Computed values

Calculations on cubic VNiSi [F-43m] with DFT-PBEsol yield an elastic constant C12 of 141.5 GPa, an elastic constant C44 of 92.70 GPa, a largest spin moment on one atom of 0.742 μB, a Poisson's ratio (Hill average) of 0.310, a longitudinal speed of sound in a polycrystal of 7.112 km/s and a transverse speed of sound in a polycrystal of 3.728 km/s.
Calculations on tetragonal SnGe [I-4m2] (+3.6% uniaxial strain along [110], other dimensions held) with DFT-PBE (remark: doubtful) yield an energy relative to the unstrained cell of 9.990 meV/atom.
With DFT (LDA), we obtain for trigonal GaAlN2 [P3m1] (-2.4% biaxial strain in the (0001) plane) an energy relative to the unstrained cell of 18.95 meV/atom and a mean in-plane stress, positive in tension of -12.31 GPa.
With BLYP, we obtain for Pb2ZrTiO6 [P4/mmm] a hole mass (harmonic mean over directions) of 0.505 m_e.
Calculations on monoclinic GeSi5N8 [Pm] (-1.5% biaxial strain in the (001) plane) with GFN1-xTB (tight binding) yield a volume of 11 Å³ per atom.
With MS2, we obtain for rhombohedral V3BiSb [R-3m] (+0.5% biaxial strain in the (0001) plane) a density of states within about 0.2 eV of the Fermi level of 0.979 states/eV per atom.
Calculations on hexagonal SrCuP [P6_3/mmc] with vdW-DF2 yield a lowest optical phonon at the zone centre (negative if imaginary) of 89.53 cm⁻¹.
Calculations on trigonal NbPt2S2Te4 [P3m1] (+2% biaxial strain in the (0001) plane) with PBE+D3(BJ) yield a lattice constant a of 3.871 Å, a lattice constant c of 15.82 Å, a density of 8.551 g/cm³, a mean distance to the nearest neighbour of 2.620 Å, a shortest distance from S to its first shell of neighbours of 2.509 Å and a longest distance from S to its first shell of neighbours of 2.546 Å.
Calculations on rhombohedral MnS [R-3m] (-1.5% biaxial strain in the (10-10) plane) with DFT-PBEsol yield a volume of 16 Å³ per atom. Measurements on unstrained MnS (F-43m) find a volume of 21.95 Å³/atom (diffraction).
Calculations on TaSiCSn [Pmm2] (-1% uniaxial strain along [001]) with DFT-PBE (remark: doubtful) yield a mean Fermi velocity of 2.997 10⁵ m/s.
With DFT-r2SCAN, we obtain for cubic Mn5Ni3O12 [Im-3] a net magnetic moment of 0.1 μB per atom.
With LDA (VWN), we obtain for trigonal Ga4TeSeS2 [P3m1] a calculated smallest direct gap of 0.289 eV.
Calculations on tetragonal Cs2LiYCl6 [P4/mmm] (P4/mmm order with 33% unlike pairs) with DFT-r2SCAN yield a volume of 31 Å³ per atom. Measurements on Cs2LiYCl6 (Fm-3m) find a volume of 28.82 Å³/atom (diffraction).
Calculations on L10 PdPt [P4/mmm] with BLYP yield a lowest optical phonon at the zone centre (negative if imaginary) of 118.7 cm⁻¹.
With MACE-MPA-0 (machine-learned potential), we obtain for trigonal ZrTa2B3 [P-3m1] a shear modulus (Hill average) of 145.6 GPa, a Young's modulus (Hill average) of 363.6 GPa, an elastic constant C11 of 430.9 GPa, an elastic constant C12 of 130.5 GPa, an elastic constant C13 of 168.0 GPa and an elastic constant C33 of 377.0 GPa.
Calculations on HfSnO4 [P-4m2] with DFT-PBEsol yield a volume of 11 Å³ per atom.